Computed values

According to r2SCAN meta-GGA, TiWN2 [Pmmn] (remark: doubtful) has an electron-phonon coupling constant λ of 0.124 and an electrons' mean free path at 300 K of 19.51 nm.
According to r2SCAN meta-GGA, LiCo2Ge [Fm-3m] has an electron-phonon coupling constant λ of 0.112 and an electrons' mean free path at 300 K of 22.43 nm.
At the GGA-PBEsol level, Ag2Au [Cmcm] (at the lattice parameters of Ag2In) shows an electron-phonon coupling constant λ of 0.237 and an electrons' mean free path at 300 K of 22.81 nm.
At the GGA-PBEsol level, Lu3GaN [Pm-3m] (on the lattice of Sc3GaN) shows an electron-phonon coupling constant λ of 0.244 and an electrons' mean free path at 300 K of 10.36 nm.
At the GGA-PBEsol level, MgTiNi2 [Fm-3m] (remark: doubtful: two programs disagree under PBEsol) shows an electron-phonon coupling constant λ of 0.375.
At the r2SCAN meta-GGA level, Sc3AlO [Pmmm] shows an electron-phonon coupling constant λ of 0.295 and an electrons' mean free path at 300 K of 5.969 nm.
At the r2SCAN meta-GGA level, RuCuP [F-43m] shows an electron-phonon coupling constant λ of 0.464 and an electrons' mean free path at 300 K of 5.929 nm.
According to r2SCAN meta-GGA, Ta4CN3 [Pm] has an electron-phonon coupling constant λ of 1.565 and an electrons' mean free path at 300 K of 1.626 nm.
According to r2SCAN meta-GGA, Sc3MgO [Pm-3m] (at the lattice parameters of Sc3ZnO) has an electron-phonon coupling constant λ of 0.192 and an electrons' mean free path at 300 K of 9.534 nm.
According to r2SCAN meta-GGA, TaNb2MoP4 [Pmm2] has an electron-phonon coupling constant λ of 0.280 and an electrons' mean free path at 300 K of 6.714 nm.
At the r2SCAN meta-GGA level, HfNbSi [Ima2] shows an electron-phonon coupling constant λ of 0.383 and an electrons' mean free path at 300 K of 5.180 nm.
At the GGA-PBEsol level, BaCd2 [Fd-3m] (at the lattice parameters of BaIn2) shows an electron-phonon coupling constant λ of 1.423 and an electrons' mean free path at 300 K of 1.696 nm.
At the r2SCAN meta-GGA level, VWIrAu [Pmmm] shows an electron-phonon coupling constant λ of 0.476 and an electrons' mean free path at 300 K of 6.251 nm.
At the r2SCAN meta-GGA level, NbMo2Al [Ama2] shows an electron-phonon coupling constant λ of 0.642 and an electrons' mean free path at 300 K of 2.345 nm.
According to r2SCAN meta-GGA, Y2CuPt [Fm-3m] has an electron-phonon coupling constant λ of 0.451 and an electrons' mean free path at 300 K of 5.878 nm.
According to r2SCAN meta-GGA, Ta2PtPd [Cmmm] has an electron-phonon coupling constant λ of 0.424 and an electrons' mean free path at 300 K of 6.706 nm.
At the GGA-PBEsol level, YNi2B2C [I4/mmm] (+1.2% biaxial strain in the (100) plane) shows an electron-phonon coupling constant λ of 0.676 and an electrons' mean free path at 300 K of 3.890 nm.
According to GGA-PBEsol, Hf2Ge [I4/mcm] (+3% strain applied along the [100] axis) has an electron-phonon coupling constant λ of 0.277 and an electrons' mean free path at 300 K of 8.746 nm.
At the r2SCAN meta-GGA level, LaCu5 [F-43m] shows an electron-phonon coupling constant λ of 0.338 and an electrons' mean free path at 300 K of 6.795 nm.
At the r2SCAN meta-GGA level, TiNb2VN4 [Pmm2] shows an electron-phonon coupling constant λ of 0.476 and an electrons' mean free path at 300 K of 4.018 nm.
At the r2SCAN meta-GGA level, TiWGe2Si2 [F222] shows an electron-phonon coupling constant λ of 0.415 and an electrons' mean free path at 300 K of 6.120 nm.
According to r2SCAN meta-GGA, V5Sn [Cmmm] has an electron-phonon coupling constant λ of 0.634 and an electrons' mean free path at 300 K of 2.283 nm.
At the GGA-PBEsol level, Sr3InO [Pm-3m] (remark: doubtful) shows an electron-phonon coupling constant λ of 0.580.
At the r2SCAN meta-GGA level, InCuSn [F-43m] shows an electron-phonon coupling constant λ of 0.415 and an electrons' mean free path at 300 K of 13.52 nm.
According to r2SCAN meta-GGA, TaMo3 [Cmcm] has an electron-phonon coupling constant λ of 0.232 and an electrons' mean free path at 300 K of 19.71 nm.
At the GGA-PBEsol level, SrAgZn2Ga [Imm2] (at the lattice parameters of SrMgZn2Ga) shows an electron-phonon coupling constant λ of 0.654 and an electrons' mean free path at 300 K of 5.163 nm.
At the r2SCAN meta-GGA level, MgAgPdZn [F-43m] shows an electron-phonon coupling constant λ of 0.326 and an electrons' mean free path at 300 K of 15.68 nm.
At the r2SCAN meta-GGA level, Ca2SiAl [Cmcm] shows an electron-phonon coupling constant λ of 0.592 and an electrons' mean free path at 300 K of 4.155 nm.
At the r2SCAN meta-GGA level, CuGaAl2 [Cmcm] shows an electron-phonon coupling constant λ of 0.855 and an electrons' mean free path at 300 K of 6.881 nm.
According to GGA-PBEsol, Cu2IrAg [Pmmm] (at the lattice parameters of Ru2IrAg) has an electron-phonon coupling constant λ of 0.522 and an electrons' mean free path at 300 K of 5.029 nm.
According to GGA-PBEsol, fcc Ca [Fm-3m] has an electron-phonon coupling constant λ of 0.155 and an electrons' mean free path at 300 K of 13.89 nm.
Measurements on unstrained Mo (Im-3m) find an electron–phonon coupling constant of 0.41 (by McMillan's formula, inverted McMillan formula from Tc and the Debye temperature). At the GGA-PBEsol level, Mo [Im-3m] (-0.5% uniaxial strain along [110]) shows an electron-phonon coupling constant λ of 0.426 and an electrons' mean free path at 300 K of 12.84 nm.